First-principles data

| Compound | Space group | System | Functional | Remark | Result | experimental value |
|---|---|---|---|---|---|---|
| beta-P₂W | - | - | PBEsol | - | average volume per atom 15 A^3/atom | volume 14.64 Å³/atom (diffraction) |
| GaIn₅S₂Se₄ | #8 | nanosheet, 2-layer | PBEsol+D3(BJ) | doubtful | ionization potential (IP) 5.7 eV | - |
| MoNb₂S₈Ti | #6 | - | PET-MAD-S 1.6 (machine-learned potential) | doubtful: the cell and its end members may not have kept one structure | formation energy referenced to the Pmn21 phases of NbTiS₄ and NbMoS₄ 13.93 meV/atom | - |
| ThCr2Si2-type As₂BaPd₂ | - | - | PBE | - | N(E) within ~0.4 eV of EF 0.507 states/eV per atom | - |
| HfO2 | Pca21 | (100) surface, 10.4 Å film | rSCAN | - | theoretical electronic band gap 4.6 eV | bulk HfO2 (monoclinic, P21/c): band gap 5.7 eV |
| N₃NbTa₂ | #189 | - | PBEsol | - | lattice parameter a 5.180 Å; c-axis lattice parameter 2.895 Å; volumetric mass density 12.26 g/cm3; mean nearest-neighbor separation 2.079 Å; shortest nearest-neighbor distance 2.042 Å | - |
| wulfenite (MoO₄Pb) | - | (001) surface, t_film = 12.0 Å | r²SCAN+rVV10 | - | theoretical electronic band gap 2.8 eV | - |
| NiO₂ | - | nanosheet, -1.5% in-plane biaxial strain | PBEsol+U | - | theoretical largest eigenvalue gap in the neighborhood of the Fermi level 2.069 eV; theoretical highest occupied to lowest unoccupied eigenvalue gap 2.069 eV | - |